Computed values

formula	space group	case	method	remark	result	measured
LiNbRhTl	F-43m	-	vdW-DF-C09	-	calculated Eg (direct) 0.947 eV	-
Cr3Rh13	Amm2	external pressure of 4 GPa	SevenNet-l3i5 (machine-learned potential)	-	mean atomic volume 14 Å3/atom	-
BaZnGa2Ge	C2	-	optB88-vdW	-	calculated energy gap 0.0 eV	-
MoP2	Cmc2_1	-0.8% equibiaxial strain in (001)	r2SCAN	-	unit-cell parameter a 3.137 Å; b-axis lattice constant 11.11 Å; cell parameter along the c axis 5.029 Å; crystallographic density Dx 5.986 g/cc; average nearest-neighbor distance 2.261 Å; minimum first-shell distance around Mo 2.468 Å	MoP2 (Cmc21): a = 3.145, b = 11.184, c = 4.984 Å (X-ray powder diffraction, on the paper's own axes)
Mn3Fe2Pt	P3m1	-	PBEsol	not the ground state; doubtful	mean atomic volume 11 Å3/atom	-
Zr2N2O	I4/mmm	+3% biaxial strain in the (100) plane	LDA	doubtful	harmonic average of the effective mass of holes over crystal directions 0.796 m_e	-
Ta5Mn4Ir	P4/mmm	-1.2% uniaxial strain along [110]	r2SCAN	-	unit-cell parameter a 3.025 Å; cell parameter along the c axis 15.82 Å; crystallographic density Dx 15.11 g/cc; average nearest-neighbor distance 2.628 Å; minimum first-shell distance around Ir 2.788 Å; longest Ir bond length in the first coordination shell 3.315 Å	-
C6H15N3O7	P21	at 1.5 GPa	PET-OMat-S+D3(BJ) (machine-learned potential)	-	mean atomic volume 8 Å3/atom	C6H15N3O7 (P21) at ambient pressure: volume = 8.63 Å³/atom (98 K, diffraction)
CoPtSe4	P2/m	-	LDA	-	density of electronic states g(E) within roughly 0.4 eV on either side of the Fermi level 0.461 states/eV per atom	-
AuAlTi2O6	P4/mmm	external pressure of 12 GPa	r2SCAN	-	calculated energy gap 0.0 eV	-
TiRhCoGe	R3m	-0.8% equibiaxial strain in (0001)	PBEsol	doubtful: the gap is so narrow that the bands may be inverted	effective mass of electrons 0.61 m_e	-
Hf3PtS2Se6	P2/m	uniaxial strain ∥ [010]: +1%	r²SCAN50	-	calculated Eg (direct) 3.186 eV	-
Zr4InCdC2	P-6m2	-	PBEsol	-	calculated energy gap 0.0 eV	-
TaTiNbW4Cr	R-3m	R-3m ordered phase, 0% dissimilar pairs	AM05	-	density of electronic states g(E) within roughly 0.4 eV on either side of the Fermi level 0.845 states/eV per atom	-
HgAl2O4	P-42m	-	PBEsol	-	crystallographic density Dx 5.590 g/cc; average nearest-neighbor distance 1.846 Å; unit-cell parameter a 4.265 Å; average nearest-neighbor distance at the 4-coordinate Hg site 2.247 Å	-
HgSnSTe	P4/mmm	-	LAK	doubtful: it includes the strain energy of another functional's geometry	ΔHf 0.0 eV/atom	-
Pb2LaTaO6	R-3	-	HSE06	-	calculated Eg (direct) 3.964 eV; Hill shear modulus 40.06 GPa; VRH Young's modulus 105.4 GPa; second-order elastic constant C11 154.3 GPa; second-order elastic constant C12 89.80 GPa; second-order elastic constant C13 58.06 GPa	-
YSi2	P6/mmm	+2% uniaxial strain along [0001]	HSE06	-	density of electronic states g(E) within roughly 0.2 eV on either side of the Fermi level 0.549 states/eV per atom; mean magnitude of the group velocity on the Fermi surface 7.559 10⁵ m/s; σ (uniaxial, tension positive) 2.256 GPa	-
Sr2HfMoO6	Fm-3m	-	MN12-SX	-	calculated energy gap 0.0 eV	-
RhAl2	Fm-3m	-	HSE06	-	calculated energy gap 0.0 eV	-
CsGeBiI6	P312	-	MS0	-	effective mass of electrons 0.71 m_e	-
Ti2Nb2Cr6CoNi	P2/m	-	r2SCAN	-	average nearest-neighbor distance at the 16-coordinate Ti site 2.848 Å	-
ordered Si0.5Ge0.5	P-6m2	+1.5% biaxial strain in (10-10), no Poisson relaxation	HSE06	-	calculated Eg (direct) 1.360 eV; strain energy Es 6.099 meV/atom; average in-plane stress (tensile positive) 3.087 GPa	-
B2 RhMn	-	-	MS2	not the ground state; doubtful: the cell's symmetry or starting geometry may have kept it from a lower structure	mean atomic volume 14 Å3/atom	volume = 14.20 Å³/atom (diffraction)